We ran PBE0@PBE on SnGeO4 (Pmn21) and found that its calculated VBM–CBM gap is 3.51 eV.

When trigonal ordered GaSb₀.₅As₀.₅ (P3m1, No. 156) (P3m1 ordering, 25% unlike pairs) is calculated with PBE, the calculated VBM–CBM gap is 0.00 eV. In experiments on GaSb0.5As0.5 (alloy, F-43m), the band gap is 0.81 eV.

When orthorhombic Ti₃VSi₈ (Amm2, No. 38) (ε_biax = -1.6% in the (001) plane) is calculated with SCAN, the calculated VBM–CBM gap is 0.00 eV.

When orthorhombic Cs₂SnBr₃I₃ (Fmm2, No. 42) (ε_biax = -1.2% in the (100) plane) is calculated with HSE06@PBE, the calculated VBM–CBM gap is 1.33 eV. When unstrained Cs2SnBr3I3 (cubic, Fm-3m) is measured, the band gap is 1.43 eV.

When K2NiF4-type Ba2RuO4 (I4/mmm) is calculated with PBE, the calculated VBM–CBM gap is 0.00 eV.

When TiSiO4 (Cmmm) is calculated with GW (G0W0@PBEsol), the calculated VBM–CBM gap is 2.94 eV.

When monoclinic LuInAl₂O₆ (Cm, No. 8) is calculated with HSE06, the calculated VBM–CBM gap is 4.93 eV.

When trigonal GeBi₄Te₇ (P-3m1, No. 164) (at p = 2 GPa) is calculated with LDA, the calculated VBM–CBM gap is 0.23 eV. Experiment gives GeBi4Te7 (layered, alternating Bi2Te3 quintuple and GeBi2Te4 septuple layers, PbBi4Te7 type, P-3m1) at ambient pressure a band gap of 0.17 eV (single crystal, 23 K, ARPES).

When tetragonal B₂AsSb (P-4m2, No. 115) (ε_biax = +2% in the (001) plane) is calculated with GW (G0W0@PBE), the calculated VBM–CBM gap is 1.11 eV.

When cubic Li₆MgCl₈ (Fm-3m, No. 225) is calculated with r2SCAN, the calculated VBM–CBM gap is 6.98 eV.

We ran revPBE+D3(BJ) on Sn3Si2Ge5 (R3m) (+0.8% uniaxial strain along [0001]) and found that its calculated VBM–CBM gap is 0.00 eV.

We ran GLLB-SC on monoclinic Ga₂Al₂SbAs₃ (Cm, No. 8) (ε_biax = +2.25% in the (010) plane) and found that its calculated VBM–CBM gap is 0.57 eV.

We ran PBEsol on rhombohedral CdHgSSe (R3m, No. 160) (ε_biax = -2% in the (0001) plane) and found that its calculated VBM–CBM gap is 0.00 eV.

When hexagonal WMoS₂Se₂ (P-6m2, No. 187) (ε_biax = +1% in the (0001) plane) is calculated with HSE06@PBE, the calculated VBM–CBM gap is 0.95 eV. Measurements on WMoS2Se2 (alloy, P63/mmc) find an optical gap of 1.74 eV (nanostructure, UV-Vis absorbance).

When orthorhombic NbW₂ReS₈ (Pmm2, No. 25) is calculated with GFN1-xTB (tight binding) (remark: doubtful: it relaxed to a cell whose proportions differ from the given one's by over 8%), the calculated VBM–CBM gap is 0.68 eV.

We ran PBEsol on cubic Cd₃Bi₂ (Pn-3m, No. 224) and found that its calculated VBM–CBM gap is 0.00 eV.